Simulation summary

## GaInTe2, 2D slab
DFT-r2SCAN results
remark: without LO-TO splitting
top zone-centre optical mode: 244 cm^-1

## NiAs-type ScTe (P6_3/mmc), biaxially strained by +3% in the (0001) plane, cell otherwise fixed
DFT (LDA) results
remark: doubtful
avg. Fermi velocity v_F: 3.198 10⁵ m/s

## Ga4P2AsSb (Cm)
DFT-PBEsol results
average nearest-neighbor distance at the 4-coordinate Ga site: 2.453 Å

## SiSe2 (Ibam), -1.2% [001] uniaxial strain
PBE+D3 results
hole effective mass m_h* harmonically averaged over directions: 1.420 m0
E(ε) − E(0): 1.106 meV per atom
tension-positive uniaxial stress: -1.009 GPa

## ScBiO3 (R3m), at 5 GPa
DFT-PBEsol results
V/N: 13.7 Å^3/atom
lab value: ScBiO3 (C2) at ambient pressure: volume 13.73 Å³/atom (diffraction)

## Al3GaCdZnO8 (R3m), under biaxial strain of -1.5% in the (0001) plane
HSE06@PBE results
calculated E_gap: 4.61 eV

## cubic WO3, under biaxial strain of +2% in the (001) plane
DFT-PBE results
lowest zone-centre optic mode frequency (negative when imaginary): -387.0 cm^-1

## MoSSe (P-6m2)
DFT (LDA) results
remark: doubtful
electron effective mass: 0.63 m0